How well do first-principles methods describe FeS (P4/nmm)?

Density. Calculations give 4.57 g/cm³ with PBEsol, 4.72 g/cm³ with PBE+D3(BJ), 4.603 g/cm³ with rev-vdW-DF2 and 4.638 g/cm³ with r2SCAN+D3(BJ). Experiment gives 4.3 g/cm³ (mackinawite, natural mineral, minor Ni, calculated from X-ray cell).

Volume. Calculations give 15.72 Å³/atom with r2SCAN+D3(BJ), 15.13 Å³/atom with LDA, 15.46 Å³/atom with PBE+D3(BJ), 14.72 Å³/atom with HSE06+D3(BJ), 15.98 Å³/atom with PBEsol, 15.84 Å³/atom with rev-vdW-DF2, 16.39 Å³/atom with rVV10, 15.77 Å³/atom with r2SCAN+rVV10 and 15.46 Å³/atom with vdW-DF-cx. Experiment gives 16.98 Å³/atom (diffraction).

Lattice constant c. Calculations give 4.98 Å with r2SCAN+D3(BJ), 4.863 Å with PBE+D3(BJ) and 4.973 Å with rev-vdW-DF2. Experiment gives 5.032 Å (tetragonal, natural mineral, metal-rich M1.05S with some Ni and Co), 5.033 Å (tetragonal mackinawite, powder), 5.038 Å (mackinawite) and 5.047 Å (mackinawite).

Lattice constant a. Calculations give 3.571 Å with rev-vdW-DF2, 3.567 Å with PBE+D3(BJ) and 3.552 Å with r2SCAN+D3(BJ). Experiment gives 3.676 Å (mackinawite, Fe-rich Fe1+xS, x = 0.01-0.08), 3.684 Å (mackinawite), 3.682 Å (powder X-ray diffraction) and 3.674 Å (tetragonal).